* Mg3Zn2O5 (R-3m), neutral Mg vacancy (site 2 of 2), 40-atom cell: LDA total spin moment per cell 1.971 μ_B, highest spin magnetic moment among all atomic sites 0.246 μ_B
* RbAuIBr2 (P-1), neutral Au-on-I antisite, 30-atom cell: r²SCAN average outward relaxation of the first-neighbor shell around the defect -0.359 Å, largest displacement of a host atom 0.954 Å
* SnSi3 (P3m1), (11-20) surface, 6.0 Å film, hydrogen-capped: GGA-PBEsol calculated band gap Eg 2.0 eV
* NbPt2 (Immm), (001) surface, 8.5 Å film: PET-OMAD-S (machine-learned potential) surface energy 2.2 J/m^2
* ZnLi3 (Fm-3m), Bi dopant on a Zn site (Bi(Zn)), sublattice concentration 1/8: GGA-PBEsol D(E) averaged from about 0.4 eV below to about 0.4 eV above EF 0.401 states/eV per atom
* B1 PbSe, (001) slab, 15.3-Å-thick slab: GGA-PBEsol E_vac − E_CBM 3.9 eV [expt.: PbSe (Fm-3m): electron affinity 4.2 eV]
* VTiGe2Si2 (C2), (100) slab, 4.2-Å-thick slab: LDA calculated band gap Eg 0.0 eV
* Fe2Cr3 (C2/m), (100) slab, 5.7-Å-thick slab: PET-OMat-S (machine-learned potential) surface energy 3.1 J/m^2
* ordered Ta0.5Nb0.5S2 (P-6m2), neutral interstitial C (C(i)), pure-element reservoirs, 24-atom supercell: PET-OMat-S (machine-learned potential) (remark: doubtful: it includes the strain energy of another functional's geometry) ΔEf 3.1 eV
* ordered Sn0.5Si0.5O2 (Cmmm), neutral native O interstitial (O(i)), pure-element reservoirs, 24-atom supercell: rSCAN (remark: doubtful: it includes the strain energy of another functional's geometry) ΔEf 1.5 eV
* YScSi2O7 (C2), N substituting for O (site 4 of 4), 14.3% N: GGA-PBE total spin moment per cell 1 μ_B, highest spin magnetic moment among all atomic sites 0.898 μ_B
* Ti2ZrN3 (P-3m1), (10-10) slab, 8.0-Å-thick slab: GGA-PBE nearest-neighbor distance averaged over all atoms 2.034 Å, extent of the slab's atomic coordinates along the surface normal 6.845 Å, shortest interatomic distance 1.937 Å
* NbTaO5 (Cm), (010) slab, 9.6-Å-thick slab: PBE0@PBE E_vac − E_VBM 7.8 eV
* ordered In0.8Al0.2P (R3m), (11-20) slab, 8.3-Å-thick slab: GGA-PBEsol (remark: doubtful: it includes the strain energy of another functional's geometry) surface energy 0.7 J/m^2
* Na5H7Se4O18 (P-1): r²SCAN a 5.923 Å, lattice constant b 7.240 Å, lattice parameter c 9.829 Å [expt.: a = 5.954 Å (diffraction, on the paper's own axes)]
* NbHfCN (R3m), (11-20) slab, 9.6-Å-thick slab: GGA-PBE E_vac − EF 3.4 eV
* Pd, (111) slab, 9.0-Å-thick slab: PW91 E_vac − EF 5.4 eV [expt.: work function 5.55 eV ((111) face)]
* PdAuAg6 (P4/mmm), neutral Ag-on-Au antisite, 32-atom cell: WC D(E) averaged from about 0.4 eV below to about 0.4 eV above EF 0.251 states/eV per atom
* SnPbCs2Br3Cl3 (Cmmm): LDA mh* (harmonic average over directions) 0.085 m₀
* Al2NP (P3m1), (11-20) slab, 3.5-Å-thick slab: GGA-PBE E_vac − E_VBM 5.7 eV
* zircon-type HfSiO4, (110) slab, 9.3-Å-thick slab: HSE calculated band gap Eg 6.1 eV [expt.: bulk HfSiO4 (amorphous): band gap 6.0 eV]
* Sn2GeSi (Fmm2): PET-OMat-S (machine-learned potential) volume per atom 23 Å³ per atom
* WTi (Cmmm), (100) slab, 7.8-Å-thick slab: r²SCAN E_vac − EF 3.8 eV
* Hg3Pd7Ba2O14 (C2/m), neutral native Hg interstitial (Hg(i)), pure-element reservoirs, 26-atom supercell: r²SCAN ΔEf 2.2 eV